Task: estimate the DFT (PBEsol) result for sulfur-site bromine (BrS) in K₂MnS₂ (space group #72) (12.5% Br doping).
Answer: a 6.953 angstrom, length of lattice vector b 12.61 angstrom, lattice constant c 6.032 angstrom, mean distance between the dopant and its 2 nearest neighbours 2.715 angstrom and volume change per atom 0.426 %

Q: What does r2SCAN meta-GGA give for Sc substituting for Ca in CaCH2O3Cl (space group C2/m) (1 in 4)?
A: The a is 9.628 angstrom, the length of lattice vector b is 7.207 angstrom, the lattice constant c is 6.873 angstrom, the mean distance between the dopant and its 6 nearest neighbours is 2.301 angstrom and the volume change per atom is -3.535 %.

Task: estimate the DFT (PBE) result for copper-site iron (FeCu) (site 4 of 5) in Cu₄Zn (space group #187) (4.17% Fe doping).
Answer: a 2.596 angstrom, lattice constant c 21.04 angstrom, mean distance between the dopant and its 12 nearest neighbours 2.567 angstrom and volume change per atom -0.404 %

Task: estimate the DFT (PBE) result for perovskite CdCsF₃.
Answer: a 4.547 angstrom
Experiment gives it a = 4.465 Å (295 K, X-ray diffraction).

Q: What does DFT (PBEsol) give for AgCu₈N₃ (space group #12)?
A: The a is 10.60 angstrom, the length of lattice vector b is 7.986 angstrom and the lattice constant c is 8.370 angstrom.

Q: What does r2SCAN meta-GGA give for F substituting for O (site 3 of 3) in BaSrZr2O6 (space group Imm2) (8.33% F)?
A: The a is 5.912 angstrom, the length of lattice vector b is 8.359 angstrom, the lattice constant c is 5.898 angstrom, the mean distance between the dopant and its 2 nearest neighbours is 2.217 angstrom and the volume change per atom is 1.008 %.

Q: What does DFT (PBEsol) give for AlCo₂Rh (space group #47)?
A: The a is 2.622 angstrom, the length of lattice vector b is 3.558 angstrom, the lattice constant c is 5.079 angstrom, the volumetric mass density is 8.681 g cm⁻³, the mean NN distance is 2.525 angstrom and the minimum nearest-neighbour distance is 2.510 angstrom.

Task: estimate the DFT (PBEsol) result for CuInPI (space group I212121).
Answer: a 5.729 angstrom, length of lattice vector b 6.000 angstrom and lattice constant c 12.15 angstrom